Calculations on the calcium zinc nitride Ca₂ZnN₂ in I4/mmm (uniaxially strained by +2.4% along [110]) with DFT (PBE) yield a theoretical E_gap of 0.8 eV. Measurements on unstrained Ca2ZnN2 (crystalline Ca2ZnN2, I4/mmm) find a band gap of 1.6 eV (powder). Calculations on VMn in Pm-3m with SevenNet-l3i5 (machine-learned potential) (remark: without LO-TO splitting) yield a highest optical phonon frequency at Γ of 233 cm-1. With AM05, we obtain for half-Heusler MgPtSb in F-43m an electronic density of states near the Fermi level (within about 0.2 eV) of 0.412 states/eV per atom and a mean Fermi velocity ⟨v_F⟩ of 8.088 10⁵ m/s. Calculations on Fe7Co4Ni3 in P4/mmm (+2% uniaxial strain along [001], other dimensions held) with DFT (PBE) yield an avg. NN distance r_NN of 2.489 Å, a d_min(Co–first shell) of 2.450 Å and a maximum first-shell Co–neighbour separation r_max of 3.130 Å. With DFT (r2SCAN), we obtain for Sc2Al3B3N8 in Pm (at 2 GPa) an average volume per atom of 9 A^3/atom. With DFT (PBEsol), we obtain for ZrGeO4 in Cmmm (at 1.5 GPa) a lattice parameter a of 6.521 Å, a unit cell dimension b of 6.660 Å, a cell length c of 3.055 Å, a crystallographic density D_x of 5.702 g/cm^3, an avg. NN distance r_NN of 1.937 Å and a d_min(Zr–first shell) of 2.056 Å. Calculations on the ytterbium silicide YbSi in Cmcm (uniaxially strained by -0.8% along [100]) with WC (remark: doubtful: the average over energy may be far from the value at the Fermi level itself, and can even change the other way) yield an electronic density of states near the Fermi level (within about 0.2 eV) of 2.840 states/eV per atom. With DFT (LDA), we obtain for the tantalum molybdenum telluride TaMo₃Te₈ in P-6m2 an E_f of -0.2 eV/atom.